Computed values

Crystal  Symmetry  System  Functional  Remark  Result  lab value
orthorhombic Sc<sub>4</sub>SbTe<sub>3</sub>  #25  -  HSE06 hybrid DFT  doubtful: the k-mesh, or the interpolation on it, may be too coarse  density of states within about 0.2 eV of the Fermi energy 0.353 states/eV per atom  -
tetragonal Ba<sub>2</sub>ScBiN<sub>6</sub>  #123  +0.8% uniaxial strain along [110]  HISS  -  density of states within about 0.2 eV of the Fermi energy 0.585 states/eV per atom; strain energy E<sub>s</sub> -0.894 meV per atom; uniaxial tensile stress (negative in compression) -0.965 GPa  -
hexagonal Cr<sub>4</sub>NiGaC<sub>2</sub>  #187  -  r2SCAN meta-GGA  -  density of states within about 0.2 eV of the Fermi energy 0.956 states/eV per atom  -
HfZrB2  P4/mmm  on the lattice of HfZrC2  DFT (PBEsol)  -  density of states within about 0.2 eV of the Fermi energy 0.501 states/eV per atom; average v<sub>F</sub> 7.058 10⁵ m/s  -
MoSi2-type Cr<sub>2</sub>Al  -  -  DFT (PBEsol)  -  density of states within about 0.2 eV of the Fermi energy 0.856 states/eV per atom; average v<sub>F</sub> 2.730 10⁵ m/s  -
monoclinic TaWMoS<sub>6</sub>  #8  +2% biaxial strain in the (001) plane  rev-vdW-DF2  -  density of states within about 0.2 eV of the Fermi energy 0.328 states/eV per atom; strain energy E<sub>s</sub> 5.447 meV per atom; ⟨σ<sub>∥</sub>⟩ (tension positive) 2.461 GPa  -
tetragonal Ba<sub>2</sub>Al<sub>2</sub>P<sub>2</sub>O  #139  -  DFT (PBEsol)  -  density of states within about 0.2 eV of the Fermi energy 0.399 states/eV per atom  -
TiMoCN  R3m  at 3 GPa  r2SCAN meta-GGA  -  density of states within about 0.2 eV of the Fermi energy 0.363 states/eV per atom; average v<sub>F</sub> 5.577 10⁵ m/s  -
hexagonal FeMg<sub>6</sub>Ge<sub>2</sub>  #189  -  AM05  -  density of states within about 0.2 eV of the Fermi energy 0.459 states/eV per atom; spin polarization near the Fermi level -17.79 %; largest on-site spin moment 1.936 Bohr magnetons  -
tetragonal Ti<sub>2</sub>CoPt<sub>2</sub>CuAl<sub>2</sub>  #115  -  r2SCAN meta-GGA  not the ground state  density of states within about 0.2 eV of the Fermi energy 0.281 states/eV per atom; spin polarization near the Fermi level 10.62 %; largest on-site spin moment 1.727 Bohr magnetons  -
tetragonal V<sub>5</sub>Se<sub>4</sub>  #87  -  GAM  -  density of states within about 0.2 eV of the Fermi energy 0.781 states/eV per atom  -
hexagonal La<sub>3</sub>Pt<sub>2</sub>CuIn<sub>3</sub>  #189  +1.5% shear strain between [0001] and [1-100]  r2SCAN+D3(BJ)-ATM  -  density of states within about 0.2 eV of the Fermi energy 0.567 states/eV per atom; strain energy E<sub>s</sub> 0.816 meV per atom; shear stress component 0.739 GPa  -
rhombohedral Au<sub>2</sub>Cu<sub>3</sub>  #166  -  DFT (PBEsol)  -  density of states within about 0.2 eV of the Fermi energy 0.302 states/eV per atom  -
monoclinic Rh<sub>3</sub>Ru<sub>5</sub>  #10  at 2 GPa  DFT (PBEsol)  -  density of states within about 0.2 eV of the Fermi energy 0.963 states/eV per atom  -
tetragonal TaV<sub>5</sub>Rh<sub>2</sub>  #115  -  BEEF-vdW  doubtful: the average over energy may be far from the value at the Fermi level itself, and can even change the other way  density of states within about 0.2 eV of the Fermi energy 0.874 states/eV per atom  -
tetragonal rutile VO<sub>2</sub>  -  -0.75% uniaxial strain along [110]  DFT (PBEsol)  -  density of states within about 0.2 eV of the Fermi energy 0.498 states/eV per atom; spin polarization near the Fermi level 85.05 %; largest on-site spin moment 0.808 Bohr magnetons; strain energy E<sub>s</sub> 0.844 meV per atom; uniaxial tensile stress (negative in compression) -3.648 GPa  -
MnB4  Immm  +4.5% shear strain between [001] and [100]  r2SCAN+SOC  -  density of states within about 0.2 eV of the Fermi energy 0.099 states/eV per atom; largest on-site spin moment 0.717 Bohr magnetons; maximum magnitude of the site-projected orbital moment 0.001 Bohr magnetons  -
monoclinic CuAsSe<sub>4</sub>  #12  +1.8% shear strain between [100] and [010]  DFT (PBEsol)  -  density of states within about 0.2 eV of the Fermi energy 0.509 states/eV per atom; strain energy E<sub>s</sub> 0.344 meV per atom; shear stress component 0.309 GPa  -
rhombohedral Ga<sub>3</sub>AlBSb<sub>5</sub>  #160  -  DFT (PBEsol)  -  density of states within about 0.2 eV of the Fermi energy 0.036 states/eV per atom; polycrystalline shear modulus in the Voigt-Reuss-Hill approximation 33.34 GPa; E<sub>VRH</sub> 83.87 GPa; single-crystal elastic constant C11 102.4 GPa; single-crystal elastic constant C12 35.06 GPa; single-crystal elastic constant C13 30.09 GPa  -
tetragonal BaIrGa<sub>6</sub>  #123  -  DFT (PBEsol)  -  density of states within about 0.2 eV of the Fermi energy 0.368 states/eV per atom  -
cubic perovskite BaNbO<sub>3</sub>  #221  -  r2SCAN meta-GGA  -  density of states within about 0.2 eV of the Fermi energy 0.250 states/eV per atom  -
tetragonal HfIr<sub>8</sub>  #139  -  DFT-LDA  -  density of states within about 0.2 eV of the Fermi energy 1.100 states/eV per atom  -
orthorhombic WAlO<sub>4</sub>  #65  -  vdW-DF-cx  -  density of states within about 0.2 eV of the Fermi energy 0.218 states/eV per atom  -
tetragonal PdFe<sub>2</sub>CoNi  #99  -  HISS  -  density of states within about 0.2 eV of the Fermi energy 0.226 states/eV per atom; spin polarization near the Fermi level -18.45 %; largest on-site spin moment 3.451 Bohr magnetons  -
Mn6BSi2  P-62m  spins ferromagnetic  rMS-RPBEl  -  density of states within about 0.2 eV of the Fermi energy 0.551 states/eV per atom; spin polarization near the Fermi level 28.41 %; largest on-site spin moment 2.848 Bohr magnetons  -
tetragonal YSc<sub>2</sub>Au<sub>3</sub>  #123  -  r2SCAN meta-GGA  -  density of states within about 0.2 eV of the Fermi energy 0.613 states/eV per atom  -
D022 NbAl<sub>3</sub>  #139  -  DFT-LDA  -  density of states within about 0.2 eV of the Fermi energy 0.160 states/eV per atom; average v<sub>F</sub> 2.956 10⁵ m/s  -
orthorhombic Zr<sub>3</sub>Ga<sub>3</sub>Al<sub>2</sub>  #47  +1.5% biaxial strain in the (100) plane, other dimensions held  HSE06 hybrid DFT  -  density of states within about 0.2 eV of the Fermi energy 0.396 states/eV per atom; strain energy E<sub>s</sub> 5.665 meV per atom; ⟨σ<sub>∥</sub>⟩ (tension positive) 3.146 GPa  -
Ti3SbO2  P-3m1  -  DFT (PBEsol)  -  density of states within about 0.2 eV of the Fermi energy 0.834 states/eV per atom  -
UAu2  P6/mmm  -  DFT-LDA  not the ground state  density of states within about 0.2 eV of the Fermi energy 1.729 states/eV per atom; average v<sub>F</sub> 1.743 10⁵ m/s; spin polarization near the Fermi level 73.28 %; largest on-site spin moment 1.717 Bohr magnetons  ordered moment = 1 μB (for U, 2 K, magnetometry and neutron diffraction)
cubic CuAg<sub>7</sub>  #225  +2% biaxial strain in the (100) plane  WC  -  density of states within about 0.2 eV of the Fermi energy 0.279 states/eV per atom  -
tetragonal HfCuIr<sub>2</sub>Co<sub>2</sub>Al<sub>2</sub>  #115  -  HSE06 hybrid DFT  -  density of states within about 0.2 eV of the Fermi energy 0.158 states/eV per atom  -